compound & symmetry & case & method & result & measured \\
\hline
Cs$_{2}$SnCl$_{6}$ (cesium hexachlorostannate) & P$\bar{3}$m1, #164 & (10$\bar{1}$0) face, 6.2 Å thick film & HSE & computed bandgap energy 4.3 eV & bulk Cs2SnCl6 (Fm-3m): optical gap 4.39 eV (powder, UV-vis absorption edge) \\
Ta3Ru & Pm-3n & Pd substituting for Ru, 1 in 8 & HSE & D(E) averaged from about 0.4 eV below to about 0.4 eV above E$_{F}$ 0.450 states/eV per atom & - \\